Within DFT (PBEsol), Ba$_6$Al$_4$(B$_6$O$_{13}$)(B$_6$O$_{14}$)(BO$_3$)$_2$ [P$\bar{1}$, #2] is found to have a calculated band-gap energy of 4.58 eV. β-K2SO4-type Ba$_2$SiO$_4$ (on the r2SCAN structure) was studied in PBEsol-1/2, where its calculated band-gap energy equals 7.44 eV. Within PBE0, half-Heusler DyNiSb (remark: 4f levels left out) is found to have a calculated band-gap energy of 1.04 eV. As measured, DyNiSb (F-43m) has a band gap of 0.13 eV (quoted experiment). Within revPBE, CaMn$_2$O$_4$ [Pbcm, #57] is found to have a calculated band-gap energy of 2.06 eV.